Y$_7$Cu$_{16}$BeO$_{32}$ (P1) was studied in DFT-HSE06, where its volume per atom equals 10.8 Å3/atom. Within DFT-r2SCAN, zirconium monotelluride (ZrTe) (P4/nmm) is found to have a volume per atom of 26.3 Å3/atom. Experiment gives ZrTe (P-6m2) a volume of 23.63 Å³/atom (diffraction). Zn$_2$AlAsSe$_2$ (C222) was studied in DFT-r2SCAN, where its volume per atom equals 22.8 Å3/atom. BaCo$_2$P$_2$ (I4/mmm) was studied in DFT-r2SCAN, where its volume per atom equals 17.9 Å3/atom. Ba3Ca3CuSb2 (P-62m) was studied in DFT-r2SCAN, where its volume per atom equals 36.3 Å3/atom. Mg$_2$BN$_2$Br (P$\bar{6}$m2) was studied in r2SCAN+rVV10, where its volume per atom equals 15.7 Å3/atom. Within r2SCAN+rVV10, KLa$_3$SnTe$_3$ (P2$_1$/m) is found to have a volume per atom of 36.7 Å3/atom. ScNi3Cu2 (R3m) was studied in DFT-r2SCAN, where its volume per atom equals 12.4 Å3/atom.